DFT results

FeAlO4 (space group P21/c) was studied in CHGNet 0.3.0 (machine-learned potential) (remark: not the ground state), where its mean atomic volume equals 9.7 Å³ per atom.
LiHfRhSn (space group F-43m) was studied in r2SCAN, where its mean atomic volume equals 16.4 Å³ per atom.
Within SevenNet-l3i5+D3(BJ) (machine-learned potential), ZnHgPb$_{2}$O$_{6}$ (space group R3) is found to have a mean atomic volume of 13.6 Å³ per atom.
ε-Ag3Sn (space group Pmmn) (+1.5% uniaxial strain along [010]) was studied in PET-MAD-S 1.6 (machine-learned potential), where its mean atomic volume equals 18.9 Å³ per atom. Experiment gives unstrained Ag3Sn (Pmmn) a volume of 18.49 Å³/atom (diffraction).